Simulation summary

We ran DFT (r2SCAN) on a (1 1 0)-oriented TlCsClI surface [P4mm] (13.7 Å thick film) and found that its theoretical smallest valence-to-conduction band gap at the same k-point is 3.450 eV.

We ran DFT (PBE) on SnSiO4 [C2] and found that its theoretical smallest valence-to-conduction band gap at the same k-point is 2.769 eV.

We ran hybrid DFT (HSE06) on the (001) surface of rock-salt SnSe [Fm-3m] (9.1 Å film) and found that its theoretical smallest valence-to-conduction band gap at the same k-point is 0.687 eV. Experiment gives bulk SnSe (Pnma) a smallest direct gap of 1.3 eV (bulk).

When orthorhombic strontium hafnate [Pnma] is calculated with HSE06@PBE, the theoretical smallest valence-to-conduction band gap at the same k-point is 6.122 eV. As measured, SrHfO3 (Pnma) has a band gap of 6.1 eV (film, spectroscopic ellipsometry).

When a free-standing 2D crystal of BiSbSeTe2 [R3m] (2 monolayers) is calculated with r2SCAN+D3(BJ), the theoretical smallest valence-to-conduction band gap at the same k-point is 0.623 eV.

When a (1 0 0)-oriented monoclinic gallium(III) oxide surface (18.2 Å thick film) is calculated with PW91, the theoretical smallest valence-to-conduction band gap at the same k-point is 1.885 eV. In experiments on bulk Ga2O3 (β, C2/m), the smallest direct gap is 4.9 eV (ARPES).

When a (11-20)-oriented ZnCdSe2 surface [P3m1] (6.1 Å thick film) is calculated with HSE06@PBE, the theoretical smallest valence-to-conduction band gap at the same k-point is 2.928 eV. Experimentally, bulk ZnCdSe2 (alloy, F-43m) has a band gap of 2.1 eV (experimental value quoted from Adachi's 2009 compilation).

We ran HSE06@PBE on a (1 1 0)-oriented beta-lithium antimonide surface (4.6 Å thick film) and found that its theoretical smallest valence-to-conduction band gap at the same k-point is 1.027 eV. Experimentally, Li3Sb (Fm-3m) has a smallest direct gap of 3.1 eV (film, optical).

We ran DFT-LDA on a free-standing 2D crystal of antimony triselenide [Pnma] (2 monolayers) and found that its theoretical smallest valence-to-conduction band gap at the same k-point is 0.850 eV. When bulk Sb2Se3 (orthorhombic, Pnma) is measured, the smallest direct gap is 1.17 eV (298 K).

We ran HSE06@PBE on a free-standing 2D crystal of GaInSe2 [P63mc] (3 monolayers) and found that its theoretical smallest valence-to-conduction band gap at the same k-point is 1.429 eV.

When a (110) film of CsCl (about 14 Å thick) is calculated with DFT-LDA, the theoretical smallest valence-to-conduction band gap at the same k-point is 4.897 eV.

We ran hybrid DFT (HSE06) on platinum tetrafluoride [Fdd2] and found that its theoretical smallest valence-to-conduction band gap at the same k-point is 3.248 eV.

We ran PBE0@PBE on the (010) surface of Ga2AlN3 [Immm] (6.2 Å film) and found that its theoretical smallest valence-to-conduction band gap at the same k-point is 2.834 eV. As measured, Ga2AlN3 (alloy, P63mc) has a band gap of 4.09 eV (film, photoluminescence peak).

When a free-standing 2D crystal of epsilon-gallium(II) selenide (2 monolayers) is calculated with DFT-LDA, the theoretical smallest valence-to-conduction band gap at the same k-point is 1.614 eV. When bulk GaSe (ε, P-6m2) is measured, the smallest direct gap is 2.03 eV (single crystal, 300 K, from excitonic lineshape fit to absorption edge, E perpendicular to c, optical absorption).

When a (0 0 1)-oriented germanium-III surface (hydrogen-terminated film, 7.0 Å thick) is calculated with HSE06@PBE, the theoretical smallest valence-to-conduction band gap at the same k-point is 2.220 eV.

When Ge2SSe [Pmc21] is calculated with DFT (r2SCAN), the theoretical smallest valence-to-conduction band gap at the same k-point is 1.483 eV. Measurements on Ge2SSe (alloy, Pnma) find a smallest direct gap of 1.38 eV (polarised absorption and photoreflectance).

We ran r2SCAN+D3(BJ) on a free-standing 2D crystal of GaInSSe [P63mc] (1L nanosheet) and found that its theoretical smallest valence-to-conduction band gap at the same k-point is 2.421 eV.

We ran HSE06@PBE on a sheet of α-GeSe [Pnma] (1 layer) and found that its theoretical smallest valence-to-conduction band gap at the same k-point is 1.616 eV. In experiments on GeSe (Pnma), the smallest direct gap is 1.52 eV (nanostructure, 4 layers, diffuse reflectance).

When lithium aluminum disulfide [P3m1] is calculated with DFT (PBEsol), the theoretical smallest valence-to-conduction band gap at the same k-point is 1.435 eV.

We ran HSE06@PBE on the (010) surface of PbSO3 [P21/m] (5.3 Å film) and found that its theoretical smallest valence-to-conduction band gap at the same k-point is 4.518 eV.

We ran DFT (PBEsol) on a (0 1 0)-oriented orthorhombic barium chloride surface (9.3 Å thick film) and found that its theoretical smallest valence-to-conduction band gap at the same k-point is 5.035 eV.

When a (1 1 0)-oriented AlScN2 surface [P4/mmm] (12.8 Å thick film) is calculated with hybrid DFT (HSE06), the theoretical smallest valence-to-conduction band gap at the same k-point is 2.342 eV.

When a (0 0 1)-oriented AlGaS3 surface [C2/m] (13.5 Å thick film) is calculated with HSE06@PBE, the theoretical smallest valence-to-conduction band gap at the same k-point is 2.664 eV.

We ran PBE+D3(BJ) on Ga3SeS2 [C2/m] and found that its theoretical smallest valence-to-conduction band gap at the same k-point is 1.168 eV.